Simulation summary

When half-Heusler ErPdBi is calculated with vdW-DF3-opt2, the elastic constant C33 is 137 GPa, the elastic constant C44 is 41.5 GPa and the elastic constant C66 is 41.5 GPa.

When WOCl4 (I4) is calculated with PBE+U, the calculated band gap is 2.17 eV.

When rock-salt LiCl (Fm-3m) is calculated with SCAN, the volume is 16.6 Å³/atom. In experiments on it, the volume is 17.00 Å³/atom (diffraction).

We ran HSEsol on cubic RbCaF$_{3}$ and found that its calculated least direct gap is 8.79 eV. When it is measured, the band gap is 10.9 eV.

When CsCl-type TlBr is calculated with OFR2 (remark: without LO-TO splitting), the top optical phonon is 38 cm-1. Experimentally, it has a zone-centre TO phonon of 43 cm⁻¹ (infrared reflectivity oscillator fit).

When RhAs3 (Im-3) is calculated with BEEF-vdW, the volume is 20.0 Å³/atom. Experimentally, it has a volume of 18.86 Å³/atom (diffraction).

We ran optB86b-vdW on UB4 (P4/mbm) and found that its volume is 9.7 Å³/atom. When it is measured, the volume is 9.97 Å³/atom (diffraction).

We ran DFT-r2SCAN on KCN (Pmmn) and found that its volume is 22.6 Å³/atom.

We ran HSEsol on alpha-KHF2 (I4/mcm) (remark: the highest of several in any direction) and found that its LO phonon at Γ is 1819 cm⁻¹.

We ran revPBE on rhodochrosite (manganous carbonate) (R3̄c) and found that its spin moment of Mn is 4.26 μB. Experiment gives it an ordered moment of 5 μB (calcite, for Mn).

We ran optB88-vdW on RbPb$_{2}$Cl$_{5}$ (P2$_{1}$/c) and found that its volume is 28.3 Å³/atom.

We ran optB86b-vdW on PrNi$_{5}$ (P6/mmm) (remark: 4f moments left out) and found that its net moment is 0.23 μB/atom.